DFT results

Formula	Space group	System	Functional	Remark	Cell volume per atom [A^3/atom]	lab value
MgCd3Hg2S6	P3m1	+1.6% uniaxial strain along [11-20]	HSE06	-	25.3	-
Ni<sub>4</sub>TaHfSi<sub>4</sub>	Cmmm, no. 65	10 GPa	PBEsol	-	12.3	-
ZnHg<sub>2</sub>SeTe<sub>2</sub>	Imm2, no. 44	uniaxial [100] strain of -2.4%	HSE06	-	30.7	-
TaLaMg<sub>2</sub>O<sub>6</sub>	P2<sub>1</sub>/c, no. 14	-	PBEsol	-	12.3	-
La<sub>6</sub>As<sub>3</sub>P	Cm, no. 8	-	MACE-MPA-0 (machine-learned potential)	-	33.3	-
In<sub>3</sub>Ag<sub>4</sub>Sn	P-6m2, no. 187	-	PBEsol	-	20.7	-
WCr<sub>3</sub>Sb<sub>8</sub>	P422, no. 89	-	optPBE-vdW	-	21.4	-
hcp Hf	P63/mmc	-1% biaxial strain in the (10-10) plane	HSEsol	-	21.8	unstrained Hf (P63/mmc): volume = 22.35 Å³/atom (diffraction)
TiCu<sub>2</sub>Ag<sub>2</sub>Te<sub>4</sub>	I-42m, no. 121	-	PBEsol	-	25.5	-
Hf<sub>2</sub>PbSrO<sub>6</sub>	Imm2, no. 44	-	MACE-MPA-0 (machine-learned potential)	-	14.1	-
InLa<sub>2</sub>Te	P4/mmm, no. 123	-	TM	-	33.7	-
CdMgTe<sub>2</sub>	P-4m2, no. 115	-	PBEsol	-	33.8	-
Cl	P2<sub>1</sub>/c, no. 14	4.5 GPa	r2SCAN+D3(BJ)	-	21.6	Cl (Cmce) at ambient pressure: volume = 27.89 Å³/atom (55 K, diffraction)
K2InGaH4	Amm2	-	r2SCAN	doubtful: two programs disagree under PBEsol	19.8	-
Rb<sub>2</sub>HOCl	P2<sub>1</sub>/m, no. 11	-	PBEsol	-	23.5	-
GaTlFr<sub>2</sub>Cl<sub>6</sub>	Fm-3m, no. 225	-	PET-MAD-S 1.6+D3(BJ) (machine-learned potential)	-	30.9	-
Ni<sub>2</sub>LiSi	Fm-3m, no. 225	-	PET-OMat-S (machine-learned potential)	-	10.6	-
PtCoRuTa	P2/m, no. 10	-	PBEsol	-	13.7	-
Al<sub>3</sub>NiCo<sub>2</sub>	P4/mmm, no. 123	-	HSE06	-	11.3	-
Zn<sub>2</sub>LaMg<sub>2</sub>	I4/mmm, no. 139	under biaxial strain of -3% in the (110) plane	PBEsol	-	21.6	-
Nb	Im-3m, no. 229	uniaxial [001] strain of +0.75%	GFN1-xTB (tight binding)	-	19.1	unstrained Nb (Im-3m): volume = 17.98 Å³/atom (diffraction)
Sn<sub>2</sub>BaTl<sub>2</sub>Te<sub>4</sub>	C2/m, no. 12	uniaxial [010] strain of -1.5%	r2SCAN	-	36.9	-
AlPd<sub>2</sub>Pt	Fmmm, no. 69	-	PBEsol	-	14.4	-
CIn<sub>4</sub>Cl<sub>6</sub>O	R3m, no. 160	-	rVV10	-	30.2	-
rhombohedral FeLaO<sub>3</sub>	-	uniaxial [0001] strain of -2%	r2SCAN	-	12.1	unstrained FeLaO3 (Pnma): volume = 12.10 Å³/atom (50 K, diffraction)
SnGe<sub>6</sub>C	P3m1, no. 156	uniaxial [0001] strain of +0.75%	PBEsol	-	21.4	-
TiCoGe	P-62m	-2.4% uniaxial strain along [11-20]	PBEsol	-	13.1	-
α-SnS	-	uniaxial [010] strain of -1.5%	PET-MAD-S 1.6 (machine-learned potential)	-	25.3	unstrained SnS (Pnma): volume = 24.31 Å³/atom (diffraction)
TaZrB<sub>4</sub>	Immm, no. 71	-	MS-B86bl	-	9.7	-
AgCs<sub>2</sub>As	Cmcm, no. 63	-	r2SCAN	-	37.0	-
Hf<sub>4</sub>O	Pm-3m, no. 221	-	PBEsol	-	17.7	-
NaK<sub>3</sub>S<sub>2</sub>	P-4m2, no. 115	-	SevenNet-0 (machine-learned potential)	-	32.0	-